Calculated properties

At the MACE-MPA-0 (machine-learned potential) level, RhCo in P3m1 (-1.2% biaxial strain in the (0001) plane) shows a cell volume per atom of 13 Å³ per atom. At the SevenNet-0 (machine-learned potential) level, TiSiC₂ in #156 shows a cell volume per atom of 12 Å³ per atom. At the LDA level, FeZnO₂ in #99 (remark: doubtful) shows a cell volume per atom of 9 Å³ per atom. At the PBEsol level, NaLiTa2S6 in R3 shows a cell volume per atom of 20 Å³ per atom. According to PET-MAD-S 1.6 (machine-learned potential), Ge₄As₂BrI in #8 has a cell volume per atom of 25 Å³ per atom. According to PBE+U, Eu3MnCoC6 in P63/m has a cell volume per atom of 14 Å³ per atom. According to PBE, SrFeCO₂ in #123 (AFM, alternating (100) planes) has a cell volume per atom of 12 Å³ per atom. At the SevenNet-0 (machine-learned potential) level, WTaIrPt in #25 (under 12 GPa pressure) shows a cell volume per atom of 15 Å³ per atom. According to PBEsol, violarite (FeNi₂S₄) (-0.75% (111) biaxial strain) has a cell volume per atom of 14 Å³ per atom. Experiment gives unstrained FeNi2S4 (Fd-3m) a volume of 15.14 Å³/atom (diffraction). According to PET-OMAD-S+D3(BJ) (machine-learned potential), zinc-blende cadmium monosulfide in #216 has a cell volume per atom of 24 Å³ per atom. Measurements on CdS (F-43m) find a volume of 24.81 Å³/atom (diffraction). According to r2SCAN, Ni₃CuSn₂ in #187 has a cell volume per atom of 14 Å³ per atom. According to MACE-MPA-0 (machine-learned potential), Pb3Ti2SnO9 in P4/mmm (at 3 GPa) has a cell volume per atom of 13 Å³ per atom. At the rSCAN level, rock-salt vanadium(III) nitride shows a cell volume per atom of 9 Å³ per atom. When it is measured, the volume is 8.77 Å³/atom (diffraction). At the PBE level, TaFe6Si6 in Cmmm (remark: doubtful) shows a cell volume per atom of 12 Å³ per atom. At the PBEsol level, TiVGeSi₃ in #5 shows a cell volume per atom of 14 Å³ per atom. According to MEAM (force field), MnCo3 in P63/mmc has a cell volume per atom of 11 Å³ per atom. According to PBE, Cd₃SeTe₂ in #119 (-2.4% uniaxial strain parallel to [100]) has a cell volume per atom of 34 Å³ per atom. At the Stillinger-Weber (force field) level, HgZnSSe in #160 (-1.5% (0001) biaxial strain) shows a cell volume per atom of 24 Å³ per atom. According to PBE, manganese disulphide in #58 (+4.5% (001) biaxial strain) has a cell volume per atom of 15 Å³ per atom. Experimentally, unstrained MnS2 (Pa-3) has a volume of 18.76 Å³/atom (diffraction). According to PBE, Hf₃SiO₈ in #10 (under 3 GPa pressure) has a cell volume per atom of 11 Å³ per atom. At the GFN1-xTB (tight binding) level, InGaP₂ in #156 (-2% uniaxial strain parallel to [1-100]) shows a cell volume per atom of 24 Å³ per atom. At the PBE+D3(BJ) level, AlBN₂ in #164 shows a cell volume per atom of 12 Å³ per atom. According to MEAM (force field), CsCl-type TiCo (-2.25% uniaxial strain parallel to [111]) has a cell volume per atom of 12 Å³ per atom. According to MACE-MPA-0 (machine-learned potential), Hf₃Zr₃C₄ in #156 has a cell volume per atom of 16 Å³ per atom.